{"compound": "NaLaZr2O6", "space_group": "P4/mmm", "method": "PBEsol", "ρ_calc [g/cm³]": 5.324, "average nearest-neighbor distance ⟨dNN⟩ [Å]": 2.207, "a-axis length [Å]": 4.066, "lattice constant c [Å]": 8.306, "average nearest-neighbor distance at the 6-coordinate Zr site [Å]": 2.064}
{"compound": "MgZn3O4", "space_group": "P-43m", "system": "+3% uniaxial strain along [001]", "method": "PBE", "ρ_calc [g/cm³]": 4.768, "average nearest-neighbor distance ⟨dNN⟩ [Å]": 1.996, "minimum first-shell distance around Zn [Å]": 2.010, "distance from Zn to its farthest first-shell neighbor [Å]": 2.010, "strain averaged over the two transverse directions [%]": -1.251}
{"compound": "CaMg₂Bi₂", "space_group": "P-3m1", "method": "PBEsol", "volume per atom [Å³/atom]": 29.5, "experiment": "volume 29.76 Å³/atom (diffraction)"}
{"compound": "kieserite-type H₂CoSeO₅", "method": "RPBE+U", "max. atomic spin moment ms [μ_B]": 2.753}